DFT results

According to hybrid DFT (HSE06), RbV₃O₈ (P2₁/m) has a calculated bandgap of 3.48 eV.
According to band alignment (HSE06, as a correction to r2SCAN), the (121) facet of neodymium gallate (Pnma) (against: InP) (remark: about 0.6 eV more on a face of like energy; 4f levels left out) has a conduction-band discontinuity ΔE_C with respect to InP (HSE06 hybrid functional) of 1.95 eV.
At the r2SCAN+rVV10 level, In₃SbSe₃ (P3m1) shows a G of 14 GPa and a Young's modulus of 37 GPa.
At the DFT (r2SCAN) level, Y₆Ni₂₃ (Fm3̄m) shows a cell volume per atom of 13.8 Å3/atom.
According to the study of doping limits (r2SCAN, against HSE06's band edges), Li2CuGaAl2Ge6N12 (Pc) has an n-type doping limit below the conduction band minimum of 0.93 eV.
According to r2SCAN+rVV10, RbSc₈Cl₈ (R3̄m) has a cell volume per atom of 26.6 Å3/atom.
At the DFT (r2SCAN) level, NaLi₃V₄O₁₂ (C2) shows a cell volume per atom of 12.3 Å3/atom.
Measurements on MgSc2Se4 (Fd-3m) find a band gap of 2.3 eV (powder, optical absorption). According to hybrid DFT (HSE06), spinel MgSc2Se4 (Fd-3m) has a calculated bandgap of 2.02 eV.